crystal & symmetry & system & functional & remark & result & experiment \\
\hline
Pt$_3$Zn$_3$AlSn & Amm2 & - & GGA-PBEsol & - & DOS within ~0.2 eV of E$_F$ 0.304 states/eV per atom & - \\
HfWN2 & P-6m2 & - & GGA-PBE & - & ΔE$_f$ -0.87 eV/atom & - \\
RuMnO$_4$ & Pmmm & -2% (001) biaxial strain & SevenNet-l3i5 (machine-learned potential) & - & average volume per atom 10.1 Å³ per atom & - \\
YSc$_2$N$_3$ & I4/mmm & - & GGA-PBE & - & bulk modulus K 177 GPa & - \\
TiSi2 & Fm-3m & - & GGA-PBE & without LO-TO splitting & highest phonon wavenumber at q = 0 (without LO–TO splitting) 294 cm-1 & - \\
NbVSe5 & Pmn21 & - & PET-OMAD-S (machine-learned potential) & doubtful: it relaxed to a cell whose proportions differ from the given one's by over 8% & lowest Γ-point phonon frequency excluding acoustic modes (imaginary reported as negative) 22.39 cm-1 & - \\
ZrSnS$_4$ & - & 2D sheet, strained -1% along both in-plane axes & GGA-PBEsol & - & E$_{vac}$ − E$_{VBM}$ 6.50 eV & - \\
VTi3Si2Ge2 & Pm & +1.2% biaxial strain in the (010) plane & SevenNet-0 (machine-learned potential) & - & total energy per atom referenced to zero strain 1.801 meV atom⁻¹; mean in-plane stress σ$_∥$ (positive = tensile) 1.540 GPa & - \\
glaserite-type K$_3$NaSe$_2$O$_8$ & P$\bar{3}$m1 & uniaxially strained by +3% along [1$\bar{1}$00], zero transverse strain & GGA-PBEsol & - & calculated E$_g$^dir 3.769 eV & - \\
Fe$_4$CoPt$_2$Ni & Cm & - & GGA-PBEsol & - & DOS within ~0.2 eV of E$_F$ 0.851 states/eV per atom; spin polarization P close to the Fermi level -40.19 %; largest local magnetic moment (spin contribution) 2.777 μ_B & - \\
ordered Sc$_{0.5}$Al$_{0.5}$N & P3m1 & -0.75% uniaxial deformation along [0001] & HSE & - & calculated band gap 4.52 eV & - \\
GeSb2Se2Te2 & - & sheet, -0.75% uniaxial strain along a shortest lattice vector & LDA & - & calculated band gap 0.31 eV & - \\
CoZnTe$_2$ & P3m1 & (11$\bar{2}$0) in-plane biaxial strain of +1.5%, no out-of-plane cell relaxation & MACE-MPA-0 (machine-learned potential) & - & total energy per atom referenced to zero strain 3.574 meV atom⁻¹; mean in-plane stress σ$_∥$ (positive = tensile) 1.404 GPa & - \\
Ge5Si3 & P3m1 & - & HSE & - & calculated band gap 0.97 eV & - \\
ordered Hf$_{0.5}$Zr$_{0.5}$O$_2$ & I4$_1$md & - & GGA-PBEsol & - & calculated E$_g$^dir 3.755 eV & - \\
K$_3$ClI$_2$ & P$\bar{3}$m1 & -2.4% (11$\bar{2}$0) biaxial strain & r²SCAN & - & total energy per atom referenced to zero strain 3.867 meV atom⁻¹; mean in-plane stress σ$_∥$ (positive = tensile) -0.675 GPa & - \\
cubic perovskite SrHfO$_3$ & - & - & WC & doubtful: it includes the strain energy of another functional's geometry & total-energy difference E − E_Pnma 45.85 meV atom⁻¹ & - \\
CoGe$_3$ & P4$_2$/mnm & - & SevenNet-l3i5 (machine-learned potential) & - & ΔE$_f$ -0.04 eV/atom & - \\
InTe & P$\bar{6}$m2 & +1.5% (0001) biaxial strain & LDA & - & average volume per atom 34.2 Å³ per atom & unstrained InTe (Fm-3m): volume = 29.22 Å³/atom (diffraction) \\
ordered GeS$_{0.25}$Se$_{0.25}$Te$_{0.5}$ & - & isolated sheet & rev-vdW-DF2 & - & CBM depth below vacuum 3.87 eV & - \\
InGaAlN$_3$ & Cm & uniaxially strained by +3% along [100], zero transverse strain & GGA-PBE & - & electron band mass 0.14 m_0 & - \\
Ta6NbC7 & Immm & +0.5% biaxial strain in the (001) plane & MACE-MPA-0 (machine-learned potential) & - & total energy per atom referenced to zero strain 1.213 meV atom⁻¹; mean in-plane stress σ$_∥$ (positive = tensile) 3.431 GPa & - \\
AlBP$_2$ & R3m & - & PBEsol+D3(BJ) & - & average volume per atom 15.5 Å³ per atom & - \\
CoPd & P$\bar{6}$m2 & - & PW91 & - & average volume per atom 13.4 Å³ per atom & - \\